formula  symmetry  case  theory  remark  result  experimental value
Ga<sub>8</sub>P<sub>5</sub>Sb<sub>3</sub>  Pm  -  DFT (r2SCAN)  -  enthalpy of formation -0.34 eV/atom  -
VS  Pnma  -  PET-OMAD-S (machine-learned potential)  -  average volume per atom 12.9 Å3/atom  volume 14.11 Å³/atom (diffraction)
Ba<sub>3</sub>OTe<sub>2</sub>  P-3m1  -  DFT (r2SCAN)  -  enthalpy of formation -2.15 eV/atom  -
VInO2  R-3m  -  MACE-MPA-0 (machine-learned potential)  -  VRH shear modulus G 53.72 GPa; VRH Young's modulus 140.6 GPa; C<sub>11</sub> 188.9 GPa; C<sub>12</sub> 100.9 GPa; C<sub>13</sub> 47.47 GPa; C<sub>33</sub> 348.3 GPa  -
LiHfPdGa  F-43m  -  DFT (r2SCAN)  -  mass density 9.827 g/cm³; mean NN distance 2.707 Å; a-axis length 6.252 Å; mean Hf-site bond distance (CN = 8) 2.707 Å  -
chalcopyrite LiInS<sub>2</sub>  -  -  DFT (r2SCAN)  -  a-axis length 5.704 Å; unit-cell edge length c 11.23 Å; mass density 3.380 g/cm³; mean NN distance 2.448 Å  LiInS2 (orthorhombic, Pna21): density 3.54 g/cm³
Sb<sub>2</sub>S<sub>2</sub>Se  R-3m  -1.5% equibiaxial strain in (0001)  DFT (LDA)  doubtful: it relaxed to a cell whose proportions differ from the given one's by over 8%  average volume per atom 23.6 Å3/atom  -
Ag2Au2SnPbO4  C2  +0.5% biaxial strain in the (001) plane  DFT-PBEsol  doubtful  ε<sub>∞</sub> (isotropic average) 9.592; long-wavelength refractive index n<sub>∞</sub> averaged over polarisation directions 3.097  -
Ca<sub>2</sub>STe  P4/mmm  -  vdW-DF3-opt1  -  average volume per atom 27.1 Å3/atom  -
La<sub>2</sub>Ga<sub>2</sub>TeSe<sub>3</sub>  Pm  -  DFT (r2SCAN)  -  effective mass of electrons 0.50 mₑ  -
B4AlN2As3  R3m  -  hybrid DFT (HSE06)  -  enthalpy of formation -0.22 eV/atom  -
NiSe<sub>6</sub>Br<sub>2</sub>  P-1  -  PBE0  -  calculated band gap 2.50 eV  -
Y<sub>2</sub>IrCuC  P4/mmm  -  DFT (r2SCAN)  -  average volume per atom 18.8 Å3/atom  -
LiInSe<sub>2</sub>  I4<sub>1</sub>/amd  -  HSE06@PBE  -  calculated band gap 1.02 eV  LiInSe2 (Pna21): band gap 2.86 eV
CdHg<sub>2</sub>Zn<sub>2</sub>Te<sub>5</sub>  R3m  -  DFT-PBEsol  -  average volume per atom 31.7 Å3/atom  -
rock-salt CdS  Fm-3m  -0.5% uniaxial strain along [111]  DFT (r2SCAN)  -  average volume per atom 20.3 Å3/atom  unstrained CdS (F-43m): volume 24.81 Å³/atom (diffraction)
NiW<sub>3</sub>B<sub>4</sub>  Cm  shear strain of +3.6% between the [100] and [010] directions  DFT (r2SCAN)  without LO-TO splitting  highest optical phonon frequency at Γ 775 1/cm  -
Ni4MgSb  C2/m  -  SOGGA  -  average volume per atom 12.7 Å3/atom  -
Ba<sub>6</sub>Sr<sub>2</sub>MgCa<sub>3</sub>  Imm2  -  PET-OMAD-S (machine-learned potential)  -  shear sound speed (polycrystalline) 1.229 km/s; θ<sub>D</sub> from elastic constants 112.2 K  -
rutile GeO<sub>2</sub>  -  -  DFT (r2SCAN)  -  static k value 12.9  static permittivity 14.5 (single crystal, in the basal plane, infrared reflectance)
CuNi<sub>2</sub>Sn  P4/mmm  -  hybrid DFT (HSE06)  -  average volume per atom 13.0 Å3/atom  CuNi2Sn (Fm-3m): volume 13.05 Å³/atom (diffraction)
ZrSnO4  I41md  -  PET-OMAD-S (machine-learned potential)  -  incompressibility 192 GPa  -
Mg<sub>3</sub>Mn<sub>2</sub>HgS<sub>6</sub>  P3m1  -  optB86b-vdW  not the ground state  net magnetic moment μ 0.83 μ_B/atom  -
Sr<sub>2</sub>SCl<sub>2</sub>  R-3m  -  RPA@r2SCAN  -  enthalpy of formation -2.68 eV/atom  -
Ag<sub>2</sub>ZnSiS<sub>2</sub>Te<sub>2</sub>  C2  -  B3LYP  -  θ<sub>D</sub> from elastic constants 214.1 K  -
ZnAl<sub>2</sub>B<sub>6</sub>  P6/mmm  -  rSCAN  -  N(E) within ~0.2 eV of E<sub>F</sub> 0.090 states/eV per atom  -
MgZnO<sub>2</sub>  P-4m2  -  AFQMC  -  crystal binding energy relative to isolated atoms 4.414 eV/atom  -
Mg<sub>2</sub>Pb<sub>3</sub>S<sub>5</sub>  R-3m  -  DFT (r2SCAN)  -  average volume per atom 22.9 Å3/atom  -
MgIn<sub>2</sub>ZrN<sub>4</sub>  I-42m  -  DFT-PBEsol  -  incompressibility 134 GPa  -
NbSn<sub>3</sub>S<sub>8</sub>  P-3m1  under an applied pressure of 1 GPa  DFT (LDA)  -  average volume per atom 20.7 Å3/atom  -
Y2HfTi3Ir4  C222  -1.6% uniaxial strain along [100]  PET-OMAD-S (machine-learned potential)  -  total energy per atom referenced to zero strain 2.251 meV per atom; σ<sub>uniaxial</sub> (tensile > 0) -2.287 GPa  -
CsNbO<sub>3</sub>  R3m  -  MS-PBEl  -  enthalpy of formation -2.29 eV/atom  -